First-principles data

Within DFT (PBEsol), tetragonal SrZrAsH (P4/nmm) is found to have a mean atomic volume of 20.4 Å³ per atom. hexagonal Mn6PdBi6 (P-62m) was studied in r2SCAN meta-GGA, where its mean atomic volume equals 23.4 Å³ per atom. Within r2SCAN+U, alpha-quartz-type FePO4 is found to have a mean atomic volume of 13.8 Å³ per atom. When it is measured, the volume is 13.66 Å³/atom (293 K, diffraction). Within HSE06 hybrid DFT, tetragonal NaBePO4 (I-4) is found to have a mean atomic volume of 11.2 Å³ per atom. Experiment gives NaBePO4 (P21/c) a volume of 10.65 Å³/atom (diffraction).